Computed values

4H-BaMnO$_{3}$ was studied in r2SCAN+U, where its average volume per atom equals 12.7 Å³/atom. Experiment gives BaMnO3 (R-3m) a volume of 12.93 Å³/atom (diffraction).